DFT results

At the HSE06 level, the rhombohedral CaPtAl₂(11-20) surface in R3m (8.6 Å thick film) shows a computed band gap of 0.0 eV.
At the HSE12s level, the monoclinic Bi₃AsSe₃(010) surface in P2₁/m (10.5 Å thick film) shows a computed band gap of 0.4 eV.
According to B1WC, monoclinic Na₂LaYTe₂S₂ in P2/m has a computed band gap of 2.2 eV.
At the HSE06 level, monoclinic La₂Ir₂RhHg in C2/m shows a computed band gap of 0.0 eV.
At the HSE06 level, the rhombohedral In₂Ga₂BAs₅(11-20) surface in R3m (8.0 Å thick film) shows a computed band gap of 1.3 eV.
According to HSE06, the rhombohedral Sc₄Au₃Ge(10-10) surface in R-3m (5.5 Å thick film) has a computed band gap of 0.0 eV.
At the rev-vdW-DF2 level, a sheet of monoclinic ZrTiSe₄ in C2/m (layer number N = 1) shows a computed band gap of 0.0 eV.
At the vdW-DF level, the (010) surface of In4AlAsSb4 in Imm2 (9.0 Å film) shows a computed band gap of 0.8 eV.
According to rev-vdW-DF2, a sheet of rhombohedral ScGeBiTe₄ in R3m (2-layer-thick film) has a computed band gap of 0.0 eV.
According to HSE06, the orthorhombic Mo₃GeSi₅(010) surface in Imm2 (14.4 Å thick film) has a computed band gap of 0.0 eV.
At the PBEsol+D3 level, the rhombohedral CsBrF₆(11-20) surface in R-3m (8.6 Å thick film) shows a computed band gap of 3.3 eV.
At the HISS level, the tetragonal ZrAu₂Al₂(100) surface in P4/nmm (8.1 Å thick film) shows a computed band gap of 0.0 eV.
According to HSEsol, the orthorhombic PbCl₂(110) surface (5.4 Å thick film) has a computed band gap of 4.6 eV. Experimentally, PbCl2 (Pnma) has a band gap of 4.86 eV (probably a direct gap, at an unstated temperature, from optical spectra, on microcrystals embedded in NaCl).
According to LDA, the (001) surface of Ta10W in C2/m (12.3 Å film) has a computed band gap of 0.0 eV.
At the HSE03+SOC level, the hexagonal CaCuSb(11-20) surface in P6₃/mmc (8.8 Å thick film) shows a computed band gap of 1.2 eV.
At the PBEsol+D3 level, half-Heusler LiMgBi shows a computed band gap of 0.7 eV. Experimentally, it has a band gap of 0.4 eV (antifluorite type).
According to HLE16, Na4H4Cl5F3 in Cm has a computed band gap of 7.1 eV.
According to B3LYP+SOC, triclinic Li₄Ga₄S₄TeSe₃ in P1 has a computed band gap of 3.5 eV.
According to HISS+SOC, tetragonal NbNi₄Al₅ in P4/mmm has a computed band gap of 0.0 eV.
At the HISS level, a (001) film of CaSn₂Te₃ (~13 Å thick ({110} of the parent cubic lattice)) shows a computed band gap of 0.5 eV.
According to PBEsol+DMFT, a (100) film of PdNi₄ (t_film ≈ 7 Å, surface ∥ parent {211}_cubic, outermost Ni → Pt) has a computed band gap of 0.0 eV.
At the HSE06 level, monoclinic Cd₃TeSe₂ in C2 (remark: doubtful) shows a computed band gap of 0.9 eV.
According to r²SCAN+SOC, the orthorhombic Y₂GaTe(001) surface in Cmcm (10.3 Å thick film) has a computed band gap of 0.0 eV.
At the PBE0 level, PbSnSe2 in P21/m shows a computed band gap of 1.6 eV.
According to HSE12, the tetragonal GdCuGa₃(100) surface in I4mm (6.1 Å thick film) has a computed band gap of 0.0 eV.
According to HSE06, the rutile PbO₂(100) surface (5.0 Å thick film) has a computed band gap of 1.9 eV. When bulk PbO2 (β, P42/mnm) is measured, the optical gap is 1.7 eV.
At the PBEsol level, orthorhombic CoPd₃Ni₃ in Imm2 shows a computed band gap of 0.0 eV.
At the r²SCAN+D3(BJ)-ATM level, the (100) surface of YIrPtSi2 in P4/nmm (4.1 Å film) shows a computed band gap of 0.0 eV.
At the HSE12s+SOC level, the (110) surface of Nb2VW in Fm-3m (4.5 Å film) shows a computed band gap of 0.0 eV.
According to HSE12s, trigonal Nb₃WCN₃ in P3m1 has a computed band gap of 0.0 eV.
According to LDA, Nb2V3Ru in Cmmm has a computed band gap of 0.0 eV.
At the HSE06 level, the hexagonal HfRhAs(10-10) surface in P-62m (22.9 Å thick film) shows a computed band gap of 0.0 eV.